| compound | symmetry | case | theory | remark | result | observed |
|---|---|---|---|---|---|---|
| face-centered cubic palladium | - | - | DFT (r2SCAN) | - | mean atomic volume 14.9 A^3/atom | volume 14.71 Å³/atom (diffraction) |
| Ta3CN2 | Cm | O substituting for N (site 1 of 2), 1 in 12 | DFT-PBE | doubtful: it includes the strain energy of another functional's geometry | substitution energy -1.57 eV | - |
| VMoC2 | R-3m | (10-10) surface, 4.3 Å film | DFT-PBEsol | - | mean nearest-neighbour distance 1.951 Å; z_max − z_min of the slab's atomic positions 3.312 Å; shortest nearest-neighbor distance 1.868 Å | - |
| orthorhombic C1 N2 Ti3 | Immm, #71 | - | DFT (r2SCAN) | - | DOS within ~0.2 eV of EF 0.347 states/eV per atom | - |
| HgP4 | P21/c | neutral P-on-Hg antisite, 40-atom cell | DFT (r2SCAN) | - | mean outward displacement of first-shell atoms from the defect site -0.088 Å; greatest distance moved by any host atom 0.692 Å | - |
| orthorhombic F4 Mg1 Zn1 | Cmmm, #65 | subjected to -2% equibiaxial strain parallel to (001), a {001} plane of the underlying tetragonal lattice | DFT-PBE | - | calculated maximum bandgap in the neighbourhood of the Fermi energy 4.780 eV; calculated gap between the highest occupied and lowest unoccupied levels 4.780 eV | - |
| monoclinic Al1 As3 Ga1 In1 | Cc, #9 | - | DFT-PBEsol | - | hole effective mass (harmonic mean over directions) 0.101 m0; mixing energy relative to In2GaAs3 and Al2GaAs3 in the Imm2 structure 1.399 meV per atom | - |
| orthorhombic Nb1 O8 Ta1 V2 | C222, #21 | - | DFT (r2SCAN) | doubtful | DOS within ~0.4 eV of EF 0.295 states/eV per atom; spin polarisation of the electronic states near the Fermi level 86.70 % | - |
| Ga2Al2P3As | Cm | Si substituting for As, 1 in 4 | DFT-PBE | - | a-axis lattice constant 13.10 Å; lattice constant b 3.909 Å; unit-cell parameter c 6.820 Å; ⟨dNN⟩ (dopant site, 4-fold coordination) 2.412 Å; relative change in volume per atom -0.102 % | - |
| trigonal C2 Hf1 Si1 | P3m1, #156 | Al_Si (site 1 of 2), 1 out of 8 | DFT (r2SCAN) | - | calculated maximum bandgap in the neighbourhood of the Fermi energy 1.216 eV; calculated gap between the highest occupied and lowest unoccupied levels 0.000 eV | - |
| H1 Sn2 | - | atomically thin sheet, Cl substituted for the outermost H atoms | PBE+D3(BJ) | - | calculated E_gap 0.00 eV | - |
| monoclinic Cd2 Mg1 S3 Te1 Zn1 | Pm, #6 | neutral v_S (next to 1 Cd, 2 Mg and 1 Zn), 32-atom simulation cell, with respect to the elemental phases | PBEsol+D3(BJ) | doubtful: it includes the strain energy of another functional's geometry | formation energy 3.94 eV | - |
| trigonal C1 N1 Nb2 | P-3m1, #164 | - | DFT-PBEsol | - | DOS within ~0.4 eV of EF 0.405 states/eV per atom | - |
| rock-salt sodium chloride | - | (001) surface plane, 8.4 Å thick | DFT-PBE | - | CBM depth below vacuum 1.63 eV | NaCl (Fm-3m): electron affinity 0.5 eV (single crystal, from Ag vacuum threshold minus Ag contact barrier, internal photoemission threshold) |
| rhombohedral Ge3 Si1 | R3m, #160 | (11-20) surface plane, 4.0 Å film with H-terminated surfaces | HSE06@PBE | - | CBM depth below vacuum 2.73 eV | - |
| ZrPtS2Se2 | Pm | sheet, 1 layer | PBE0@PBE | - | calculated direct gap Eg,dir 2.279 eV | - |
| hcp magnesium | - | - | DFT-PBEsol | doubtful | avg. Fermi velocity vF 9.202 10⁵ m/s | - |
| tetragonal C2 Mo1 Si1 | P-4m2, #115 | - | DFT-PBEsol | doubtful: it includes the strain energy of another functional's geometry | mixing energy relative to SiC and MoC in the F-43m structure 324.2 meV per atom | - |
| tetragonal Fe2 Ge2 La1 | I4/mmm, #139 | (101) surface plane, 3.8 Å thick | DFT (r2SCAN) | doubtful: it includes the strain energy of another functional's geometry | surface energy per unit area 1.62 J m⁻² | - |
| rhombohedral manganese(II) oxide (MnO) | R-3m, #166 | neutral Li_i, 28 atoms per supercell | DFT-PBE | - | calculated maximum bandgap in the neighbourhood of the Fermi energy 0.646 eV; calculated gap between the highest occupied and lowest unoccupied levels 0.000 eV | undoped MnO (Fm-3m): band gap 3.6 eV (298 K) |
| Fe2Ni | P-3m1 | - | DFT-PBE | - | a-axis lattice constant 4.037 Å; unit-cell parameter c 2.470 Å | - |
| WMoSi4 | Imma | (110) surface, 5.9 Å film | SevenNet-0 (machine-learned potential) | - | surface energy per unit area 1.73 J m⁻² | - |
| monoclinic Hf2 S1 Se2 Te1 | Pm, #6 | - | PBE+rVV10L | doubtful: it includes the strain energy of another functional's geometry | ΔHf -1.26 eV atom⁻¹ | - |
| orthorhombic Al5 Ta3 | Pmmm, #47 | neutral v_Al (site 1 of 4), 32-atom supercell, Ta-rich conditions | DFT-PBEsol | - | formation energy 2.10 eV | - |